Calculated properties

Q: What does GLLB-SC give for MgZnSSe(11-20) surface (No. 160) (8.1 Å thick)?
A: The calculated smallest direct gap is 4.558 eV.

Task: estimate the revPBE result for an ultrathin sheet of Hf3ZrS8 (No. 164) (number of layers: 1).
Answer: calculated smallest direct gap 1.196 eV

Task: estimate the hybrid DFT (HSE06) result for MgPb4SnS6 (P2/m).
Answer: calculated smallest direct gap 0.539 eV

Q: What does HSE06@PBE give for the (100) surface of stishovite (SiO2) (P42/mnm) (8.4 Å film)?
A: The calculated smallest direct gap is 6.680 eV.
Measurements on bulk SiO2 (P42/mnm) find an optical gap of 8.75 eV (single crystal, 290 K, optical absorption threshold).

Q: What does PBE+D4 give for BaCd2P2(10-11) surface (No. 164) (10.3 Å thick)?
A: The calculated smallest direct gap is 0.913 eV.
Measurements on bulk BaCd2P2 (P-3m1) find a band gap of 1.51 eV (extrapolated with Varshni's formula, for 0 K, by photoluminescence).

Q: What does PBE+D4 give for In2NAs(11-20) surface (No. 156) (3.9 Å thick)?
A: The calculated smallest direct gap is 1.433 eV.

Task: estimate the HSE06+D3(BJ) result for In2GaP2As (No. 44).
Answer: calculated smallest direct gap 0.959 eV

Q: What does hybrid DFT (HSE06) give for wurtzite CuCl(11-20) surface (7.4 Å thick)?
A: The calculated smallest direct gap is 3.023 eV.
When bulk CuCl (F-43m) is measured, the band gap is 3.4 eV.

Task: estimate the DFT (LDA) result for the (11-20) surface of R8 Si (R-3) (7.1 Å film, hydrogen-capped).
Answer: calculated smallest direct gap 1.568 eV
In experiments on bulk Si (phase not stated), the smallest direct gap is 3.4 eV (4.2 K, at Γ point).

Task: estimate the DFT (PBEsol) result for the (010) surface of Nb2AsP (Pc) (14.3 Å film) (remark: doubtful: the gap is so narrow that the bands may be crossed or inverted).
Answer: calculated smallest direct gap 0.089 eV

Q: What does PBE+D3(BJ) give for zinc-blende InSb(110) surface (4.7 Å thick)?
A: The calculated smallest direct gap is 1.333 eV.
Measurements on bulk InSb (zincblende, F-43m) find a band gap of 0.17 eV (300 K).

Task: estimate the DFT (PBEsol) result for gamma-AlH3.
Answer: calculated smallest direct gap 3.148 eV
Experimentally, AlH3 (R-3c) has an optical gap of 3.72 eV (powder, UV-vis diffuse reflectance absorption edge).

Task: estimate the HSE06@PBE result for SnGeSeTe(11-20) surface (No. 160) (8.5 Å thick).
Answer: calculated smallest direct gap 1.248 eV

Task: estimate the HSE06@PBE result for In2TeS (No. 31).
Answer: calculated smallest direct gap 1.566 eV

Task: estimate the HSE06@PBE result for Ba2AgSb (No. 225).
Answer: calculated smallest direct gap 0.895 eV

Q: What does hybrid DFT (HSE06) give for TiS2 (No. 122)?
A: The calculated smallest direct gap is 2.619 eV.